Simulation summary

Formula  Space group  Case  Theory  Remark  Result  measured
C$_{10}$H$_8$N$_2$Se$_2$  No. 14  -  DD-r2SCANH  -  theoretical band gap 4.11 eV  -
V$_8$O$_{15}$  No. 2  uniaxially strained by +2.25% along [010]  r²SCAN  -  mean atomic volume 10.0 Å^3/atom  unstrained V8O15 (P-1): volume = 9.90 Å³/atom (diffraction)
V$_4$HfSiN$_2$  No. 187  -  SevenNet-0 (machine-learned potential)  -  lowest ω$_{opt}$(Γ) (< 0 if imaginary) 43.23 cm⁻¹  -
FeCo$_2$B$_4$  No. 71  -  PBEsol  -  E$_f$ -0.32 eV/atom  -
Hf2ZrCr3N6  P-62m  -  r²SCAN  -  calculated density 9.483 g/cm^3; mean nearest-neighbour distance 2.118 Å; lattice parameter a 5.016 Å; unit cell dimension c 5.531 Å; average of the 6 shortest interatomic distances from the Cr site 2.070 Å  -
ZrGeO$_4$  No. 8  using the TiGeO$_4$ cell parameters  r²SCAN  doubtful: two programs disagree under PBEsol  conduction-band effective mass 0.64 m₀  -
Au$_5$Ag$_4$Sb  No. 156  -  HSE06  -  mean atomic volume 20.8 Å^3/atom  -
Cd$_6$ZnS$_3$Te$_4$  No. 160  -  r²SCAN  -  E$_f$ -0.62 eV/atom  -
brannerite UTi$_2$O$_6$  -  -  PBEsol  -  maximum local spin moment 1.642 Bohr magnetons  -
V$_3$Ta$_2$Al  No. 123  -  AM05  -  E$_f$ -0.07 eV/atom  -
TaNbSi$_3$C$_5$  No. 156  +2% [1-100] uniaxial strain, lateral dimensions fixed  SevenNet-0 (machine-learned potential)  -  elastic strain energy 4.474 meV atom⁻¹; uniaxial tensile stress (negative in compression) 6.044 GPa  -
BaMgO2  P4/mmm  -  LDA  -  E$_f$ -2.38 eV/atom  -
EuNi$_2$In$_2$  No. 12  -  r²SCAN  -  net magnetic moment μ 1.39 μ_B/atom  -
CaB$_2$O$_3$F$_2$  No. 157  using the SrB$_2$O$_3$F$_2$ cell parameters  TASK  doubtful  conduction-band effective mass 5.04 m₀  -
Fe$_4$Ni$_5$Pt  No. 38  -  PBEsol  -  net magnetic moment μ 1.38 μ_B/atom  -
TiAg  No. 74  -  AM05  doubtful: it includes the strain energy of another functional's geometry  ΔE relative to the R-3m configuration 15.86 meV atom⁻¹  -
VPt$_3$Zn$_2$  No. 123  biaxially strained by +1.6% in the (001) plane  SevenNet-l3i5 (machine-learned potential)  -  mean atomic volume 14.7 Å^3/atom  -
C$_2$H$_6$Hg  No. 14  -  vdW-DF2  -  conduction-band effective mass 0.90 m₀  -
La$_4$In$_5$Te$_{13}$  No. 55  -  SevenNet-0 (machine-learned potential)  -  B$_0$ 40 GPa  -
Cs$_2$NiIClBr$_2$  No. 6  using the Cs$_2$PtIClBr$_2$ cell parameters  r²SCAN  -  Debye temperature derived from elastic moduli 117.7 K  -
TlCdCrBr$_6$  No. 149  -  mTASK  -  theoretical band gap 1.82 eV  -
C$_7$H$_7$FO$_4$  No. 2  -  HSE06+BSE  -  E$_b$ (lowest direct exciton) 1.642 eV; energy of the first bright exciton 2.275 eV  -
Rh4CuAl5  P4/mmm  +2.4% biaxial strain in the (001) plane  BLYP  -  mean atomic volume 14.4 Å^3/atom  -
MgCa  Pm-3m  -  HSE06  -  B$_0$ 26 GPa  -